Task: estimate the r2SCAN result for monoclinic O6Si2Ti in C2, No. 5 (ε_[010] = -2%, uniaxial).
Answer: longest Ti bond length in the first coordination shell 1.812 angstrom and mean lateral strain ε_lat 0.076 %

As measured, AlTaO4 (C2/m) has a volume of 11.73 Å³/atom (diffraction).
Q: What does PET-OMat-S (machine-learned potential) give for tetragonal aluminium tantalate (AlTaO4) in P-4m2, No. 115?
A: The cell volume per atom is 10.1 Å^3/atom.

Q: What does r2SCAN give for orthorhombic BiFeO6PbTi in Imm2, No. 44 (+3% isotropic strain within the (001) plane) (remark: doubtful)?
A: The hole conductivity effective mass (directional harmonic mean) is 1.828 m_0.

Task: estimate the LAK result for tetragonal AlN2Y in P4/mmm, No. 123.
Answer: cell volume per atom 12.3 Å^3/atom

As measured, unstrained GaAs (sphalerite, F-43m) has a band gap of 1.42 eV (298 K).
Task: estimate the PBEsol+D3 result for WZ gallium(III) arsenide (+1.5% isotropic strain within the (0001) plane).
Answer: theoretical minimum direct band gap 0.386 eV

Task: estimate the SevenNet-l3i5 (machine-learned potential) result for rhombohedral FeNi3Si4 in R3, No. 146.
Answer: formation enthalpy -0.50 eV/atom

Q: What does PBE give for CuGe2Zn3O6 in P4mm?
A: The theoretical E_gap is 0.00 eV.

Q: What does PBE give for Hf3Ti5N8 in Pmmm (+1.6% uniaxial strain along [100])?
A: The lattice constant a is 4.449 angstrom, the length of lattice vector b is 4.377 angstrom, the lattice parameter c is 8.744 angstrom, the mass per unit volume is 8.649 g/cm^3, the mean nearest-neighbor separation is 2.152 angstrom and the minimum first-shell distance around Hf is 2.151 angstrom.

Q: What does PET-OMAD-S (machine-learned potential) give for tetragonal AlLa6Mg in P4/mmm, No. 123 (ε_[001] = +1%, uniaxial)?
A: The cell volume per atom is 30.6 Å^3/atom.

Experiment gives YNi2B2C (I4/mmm) a = 3.52 Å (approximate).
Task: estimate the PBE result for tetragonal yttrium nickel borocarbide (YNi2B2C) in I4/mmm, No. 139.
Answer: mass per unit volume 6.093 g/cm^3, mean nearest-neighbor separation 1.861 angstrom, lattice constant a 3.545 angstrom, lattice parameter c 10.41 angstrom and mean Y-site bond distance (CN = 4) 2.507 angstrom

As measured, YScO3 (amorphous) has a band gap of 6.0 eV (film).
Task: estimate the PBE result for trigonal yttrium scandate (YScO3) in P3m1, No. 156.
Answer: theoretical E_gap 3.58 eV

Q: What does MACE-MPA-0 (machine-learned potential) give for monoclinic HfO6RuSr2 in C2/m, No. 12 (+4.5% isotropic strain within the (001) plane)?
A: The E_strained − E_unstrained is 37.73 meV/atom and the average in-plane normal stress (+ tensile, − compressive) is 10.01 GPa.

Task: estimate the PBE result for a sheet of GeSe (+1.5% biaxial strain in its plane).
Answer: wavenumber of the lowest-lying optical phonon at the Brillouin zone centre (negative if imaginary) 73.36 1/cm

Experiment gives unstrained LaAu2Si2 (I4/mmm) a volume of 19.15 Å³/atom (diffraction).
Q: What does PET-MAD-S 1.6 (machine-learned potential) give for LaAu2Si2 in I4/mmm (-1% biaxial strain in the (001) plane)?
A: The cell volume per atom is 19.3 Å^3/atom.

Task: estimate the PBE result for monoclinic AlFeN2O8 in C2, No. 5 (remark: doubtful).
Answer: average electron effective mass 4.84 m_0

Q: What does PBEsol give for cubic CoMnOsSi in F-43m, No. 216?
A: The mass per unit volume is 11.58 g/cm^3, the mean nearest-neighbor separation is 2.492 angstrom, the lattice constant a is 5.754 angstrom and the mean Os-site bond distance (CN = 8) is 2.492 angstrom.

When Te (P3221) at ambient pressure is measured, the volume is 33.77 Å³/atom (diffraction).
Task: estimate the AM05 result for Te in C2/m (at 4 GPa).
Answer: cell volume per atom 27.5 Å^3/atom

When HgF2 (Fm-3m) at ambient pressure is measured, the volume is 14.17 Å³/atom (diffraction).
Task: estimate the PBE+D3(BJ) result for fluorite-type mercury(II) fluoride (at 2.5 GPa).
Answer: cell volume per atom 14.4 Å^3/atom

Q: What does LDA give for cubic ordered GeHf0.5Ti0.5O3 in Fm-3m, No. 225 (remark: doubtful)?
A: The hole conductivity effective mass (directional harmonic mean) is 1.514 m_0.

Q: What does PET-OMAD-S+D3(BJ) (machine-learned potential) give for trigonal ordered Ga0.25Al0.75N in P3m1, No. 156 (ε_[0001] = -1.6%, uniaxial)?
A: The cell volume per atom is 10.4 Å^3/atom.

Task: estimate the LDA result for hexagonal BiClMn2 in P-6m2, No. 187.
Answer: magnetic moment per atom 0.00 μ_B/atom

Task: estimate the RPBE result for monoclinic AsLi6NbO8 in P2, No. 3 (ε_[010] = +2%, uniaxial).
Answer: average electron effective mass 1.49 m_0

In the lab, unstrained GaP0.5As0.5 (alloy, F-43m) shows a band gap of 2.05 eV.
Task: estimate the GW (G₀W₀@PBE) result for tetragonal ordered GaP0.5As0.5 in P-4m2, No. 115 (+1% isotropic strain within the (100) plane).
Answer: theoretical E_gap 1.65 eV

Task: estimate the vdW-DF-cx result for trigonal ordered Ga0.5Al0.5N in P3m1, No. 156 (P3m1 ordered phase, 12% dissimilar pairs) (remark: doubtful: it includes the strain energy of another functional's geometry).
Answer: total energy with respect to the P3m1 configuration with 25% unlike-atom pairs -1.143 meV/atom

Q: What does PBE give for orthorhombic O10Ti5V in Amm2, No. 38?
A: The magnetic moment per atom is 0.31 μ_B/atom.

Measurements on unstrained LiNbO3 (R3c) find a band gap of 3.76 eV (powder, diffuse reflectance).
Task: estimate the HSE06@PBE result for trigonal LN (-1.5% isotropic strain within the (10-10) plane).
Answer: theoretical E_gap 5.43 eV

Q: What does PBE give for orthorhombic Co2Si3Y3 in Cmcm, No. 63?
A: The magnetic moment per atom is 0.00 μ_B/atom.

Q: What does PBEsol give for monoclinic NiSi4Ti3 in Pm, No. 6 (-3% isotropic strain within the (100) plane)?
A: The N(E) within ~0.2 eV of EF is 0.451 states/eV per atom, the E_strained − E_unstrained is 23.38 meV/atom and the average in-plane normal stress (+ tensile, − compressive) is -9.108 GPa.

Task: estimate the rev-vdW-DF2 result for hexagonal BN2Sc in P-6m2, No. 187.
Answer: cell volume per atom 14.2 Å^3/atom

Task: estimate the PBE0@PBE result for orthorhombic ordered Ga0.2Al0.8P in Imm2, No. 44 (at 0.5 GPa).
Answer: theoretical E_gap 2.88 eV

Task: estimate the PET-OMat-S (machine-learned potential) result for tetragonal Pt3W in I4/mmm, No. 139 (-1.5% isotropic strain within the (001) plane).
Answer: wavenumber of the lowest-lying optical phonon at the Brillouin zone centre (negative if imaginary) 109.8 1/cm

Task: estimate the PBE result for hexagonal N2ScTa in P6_3/mmc, No. 194 (applied [11-20]–[0001] shear of +1.5%).
Answer: mean nearest-neighbor separation 2.198 angstrom, minimum first-shell distance around Sc 2.195 angstrom and longest Sc bond length in the first coordination shell 2.225 angstrom